DFT results

LiSmSe2 (I41/amd) | r2SCAN+rVV10 | shear modulus: 32 GPa | Young's modulus: 79 GPa
LiTi2Ir3 (P-3m1), (11-21) surface | r²SCAN | surface energy: 2.7 J/m2
Ta5Au (Cmmm), isolated Fe impurity | r²SCAN | heat of solution of Fe: -0.08 eV | heat of solution of Fe at saturation: 0.09 eV | change of volume by one atom of Fe: -4.9 Å³
Nb6IrGa (Pm-3), (321) slab | r²SCAN | surface energy: 2.6 J/m2
HfNbO4 (I41md) | r²SCAN | shear modulus: 86 GPa | Young's modulus: 229 GPa
LiCu3 (I4/mmm), (112) slab | RPBE (remark: on (112), O next to Cu and Li, H to Cu) | energy of H2O's fragments side by side in RPBE: -0.70 eV
Co2FeGe (P4/mmm) | r²SCAN | largest atomic moment: 3.12 μB | magnetisation: 1.47 T | size of the spin polarisation at Fermi level: 34 % | lead of parallel spins over the best other order: 127 meV per magnetic atom; vs measured: Co2FeGe (Fm-3m): saturation moment per atom = 1.498 μB (polycrystal, saturation magnetization)
BeCdGe2As4 (I-4), hydrogen interstitial | r2SCAN, against HSE06's band edges | formation energy of interstitial H⁺ at the valence-band top: 1.30 eV